{"compound": "Mo₂SSe₃", "system": "2D slab", "method": "DFT (PBEsol)", "cell parameter a [Å]": 3.235, "length of lattice vector b [Å]": 5.599, "average nearest-neighbor distance ⟨dNN⟩ [Å]": 2.452, "thickness excluding van der Waals radii [Å]": 3.378}
{"compound": "Ag₂CuHgAs₂S₆", "space_group": "P1, no. 1", "method": "PET-OMat-S (machine-learned potential)", "remark": "without LO-TO splitting", "highest-frequency Γ mode without LO–TO splitting [cm⁻¹]": 340}
{"compound": "RuMo3Si8", "space_group": "Cmmm", "method": "DFT (PBEsol)", "density of electronic states g(E) within roughly 0.4 eV on either side of the Fermi level [states/eV per atom]": 0.342}
{"compound": "ZnFeO2", "space_group": "P4/mmm", "method": "MACE-MPA-0 (machine-learned potential)", "incompressibility [GPa]": 153}
{"compound": "Sr2HfTiO6", "space_group": "P4/mbm", "method": "DFT (PBEsol)", "cell volume per atom [Å3/atom]": 12.7}
{"compound": "Cs₆ZnSnSe₆", "space_group": "Cm, no. 8", "system": "lattice parameters set to Cs₆ZnSnS₆ values", "method": "DFT (PBE)", "conduction-band effective mass [m_0]": 0.45}
{"compound": "Zr₂NiAuIn", "space_group": "Cmmm, no. 65", "method": "PET-OMat-S (machine-learned potential)", "incompressibility [GPa]": 122}
{"compound": "FeCoAgPb", "space_group": "F4̄3m, no. 216", "system": "under an applied pressure of 6 GPa", "method": "DFT (PBEsol)", "mean carrier speed at the Fermi energy [10⁵ m/s]": 3.440, "maximum atom-resolved spin moment [μB]": 2.815}
{"compound": "BaCaTi₂O₆", "space_group": "Imm2, no. 44", "system": "+2% (001) biaxial strain, out-of-plane dimension fixed", "method": "rigid-ion Morse (force field)", "remark": "doubtful", "strain energy Es [meV per atom]": 11.78, "average of the two in-plane principal stresses (tension taken as positive) [GPa]": 7.389}
{"compound": "rocksalt NiO", "method": "DFT (PBEsol)", "remark": "not the ground state", "cell volume per atom [Å3/atom]": 8.7, "measured": "volume 9.08 Å³/atom (diffraction)"}
{"compound": "Ti₅SiN₈", "space_group": "F4̄3m, no. 216", "system": "-1% (001) biaxial strain", "method": "r2SCAN meta-GGA", "cell volume per atom [Å3/atom]": 10.3}
{"compound": "TiO₂", "space_group": "P3₂21, no. 154", "system": "uniaxial [11̄00] strain of +0.8%", "method": "GLLB-SC", "conduction-band effective mass [m_0]": 1.42, "measured": "unstrained TiO2 (anatase, I41/amd): electron mass 1 m_e (approximate)"}